Simulation summary

## La2FeGaO6 [R-3]
DFT (PBE) results
formation energy: -2.52 eV/atom

## Li4BaN2 [I41/amd]
DFT (PBEsol) results
volume: 14.6 Å³/atom

## fergusonite yttrium niobate [C2/c]
DFT (r2SCAN) results
hole mass (harmonic mean over directions): 1.824 m_e

## LiF [Fm-3m]
DFT (PBEsol) results
mean electron effective mass: 0.89 m_e

## Al3AsSb2 [Cc]
HSE06@PBE results
theoretical band gap: 1.77 eV

## SnSi2O6 [C222], +3% biaxial strain in the (100) plane, other dimensions held
DFT (PBE) results
mean electron effective mass: 0.60 m_e

## Ba2FeWO6 double perovskite [Fm-3m]
r2SCAN+rVV10 results
theoretical band gap: 0.00 eV

## In5GaTe2Se4, freestanding sheet, -3% biaxial strain in its plane
PET-OMat-S (machine-learned potential) results
energy relative to the unstrained cell: 13.31 meV/atom
mean in-plane stress, positive in tension: -2.019 N/m

## nickel
DFT (PBE) results
volume: 10.9 Å³/atom
expt.: volume = 10.94 Å³/atom (293 K, diffraction)

## cubic PbVO3 [Pm-3m]
revPBE results
remark: doubtful
largest spin moment on one atom: 0.660 μB

## SnWS5 [C2], +1.5% shear strain between [010] and [100]
HSE06@PBE results
remark: doubtful: the cells may differ in a second way, such as a distortion that only some of them made, so their differences needn't come from the stated change
theoretical smallest direct gap: 1.111 eV

## Fe2Co3Cu3 [P4mm], +3.6% biaxial strain in the (001) plane
DFT (PBE) results
strain normal to the (001) plane: -5.444 %

## ZrTiN [Cmmm], -1% uniaxial strain along [010]
DFT-LDA results
density of states within about 0.2 eV of the Fermi level: 0.548 states/eV per atom

## InAlNSb [R3m], +3% shear strain between [0001] and [1-100]
DFT (PBE) results
remark: doubtful
mean Fermi velocity: 3.938 10⁵ m/s

## Cd6S3SeTe2 [P3m1]
PET-OMat-S (machine-learned potential) results
bulk modulus: 44 GPa

## Ge3Si5C4 [Pm]
DFT (r2SCAN) results
volume: 13.6 Å³/atom